Calculated properties

Compound & Space group & Method & Result & lab value \\
\hline
Pb$_{4}$MnO$_{5}$ & #63 & r2SCAN+U & calculated band gap 1.28 eV & - \\
Te$_{2}$S & #5 & HSE06 & calculated band gap 1.21 eV & - \\
RbNaO & #129 & r2SCAN+rVV10 & atomic volume 17.4 Å^3/atom & - \\
RbSmO$_{2}$ & #166 & r2SCAN+rVV10 & atomic volume 18.0 Å^3/atom & volume = 18.23 Å³/atom (diffraction) \\
ilmenite-type nickel titanium trioxide & - & a Pourbaix diagram (r2SCAN+U, with tabulated energies of ions and oxides) & highest atomic fraction in aqueous or gaseous species (excluding O and H atoms) at pH 14 over the potential range 0.6 to 1.5 V 50 %; volume ratio of oxygen-containing solid products to the parent phase at its least stable potential between 0.6 and 1.5 V at pH 14 1.2; max. ΔG$_{pbx}$ (pH 14, 0.6 to 1.5 V) 0.06 eV/atom & - \\
La2CuInO6 & P21/c & r²SCAN & atomic volume 12.9 Å^3/atom & - \\
Er$_{2}$MgGe$_{2}$ & #127 & PBE & volumetric mass density 7.64 g/cm3; E$_{hull}$ (compound itself excluded from the hull) -23 meV/atom; density of states at the Fermi energy 0.30 per eV per atom & - \\
LaBiS$_{3}$ & #62 & PBE & E$_{form}$ -1.27 eV/atom & - \\
SbB$_{3}$S$_{6}$ & #2 & HSE06 & calculated band gap 3.35 eV & - \\
KMnBr$_{2}$Cl$_{2}$ & #148 & PBE & E$_{form}$ -1.19 eV/atom & - \\
cubic dipotassium hexaiodoplatinate & - & PBE & E$_{form}$ -0.75 eV/atom & - \\
TlPb$_{7}$Cl$_{15}$ & #160 & r2SCAN+rVV10 & E$_{form}$ -1.38 eV/atom & - \\
Cs$_{2}$Cr$_{2}$Cl$_{5}$F & #5 & r2SCAN+U+rVV10 & maximum altermagnetic spin splitting 0.24 eV; average altermagnetic spin splitting 0.065 eV; energy gain of the most stable altermagnetic configuration over the lowest non-altermagnetic one 5.9 meV per magnetic atom & - \\
Cs3TaTe4 & I-43m & HSE06 & calculated band gap 2.22 eV & - \\
NaYFe2O6 & Pmn21 & r2SCAN+U & magnetic moment 0.80 μB/atom & - \\
NaMnSb & #129 & r²SCAN & magnetic moment 0.00 μB/atom & - \\